DFT results

1. Au1 P2 Sb1 Se6 [C2, #5]: PBE+D3(BJ) formation energy per atom -0.05 eV/atom
2. Al2 Bi1 La1 O6 [Fm-3m, #225]: TPSS (remark: doubtful: it includes the strain energy of another functional's geometry) formation energy per atom -2.80 eV/atom
3. Nb1 O4 Ru1 [Cmmm, #65]: WC formation energy per atom -1.96 eV/atom
4. wurtzite MgSe [P6_3mc, #186]: PET-OMAD-S+D3(BJ) (machine-learned potential) formation energy per atom -1.18 eV/atom; vs expt.: MgSe (NaCl type (B1), Fm-3m): formation enthalpy -272 kJ/mol (298 K)
5. SnC2SiO8 [Immm]: PBEsol formation energy per atom -1.04 eV/atom
6. Gd1 Pb2 Sn4 V6 [P6/mmm, #191]: PBE+U formation energy per atom -0.07 eV/atom
7. FePt2Pd [P4/mmm]: LDA (remark: not the ground state; doubtful: it includes the strain energy of another functional's geometry) formation energy per atom -0.12 eV/atom
8. Hg3Zn5S8 [P3m1]: MACE-MPA-0 (machine-learned potential) formation energy per atom -0.53 eV/atom
9. Ba1 Ge2 Sr1 Zn2 [P-6m2, #187]: MACE-MPA-0 (machine-learned potential) formation energy per atom -0.51 eV/atom
10. Ge5 Pb1 Sn2 [R3m, #160]: r2SCAN formation energy per atom 0.15 eV/atom
11. TaNbS2Se2 [P-6m2]: PET-OMat-S (machine-learned potential) (remark: doubtful: it includes the strain energy of another functional's geometry) formation energy per atom -0.89 eV/atom
12. β-InSe: PBEsol+D3(BJ) formation energy per atom -0.44 eV/atom; vs expt.: InSe (R3m): formation enthalpy -118 kJ/mol (powder, 298 K, standard enthalpy from Barin's thermochemical tables)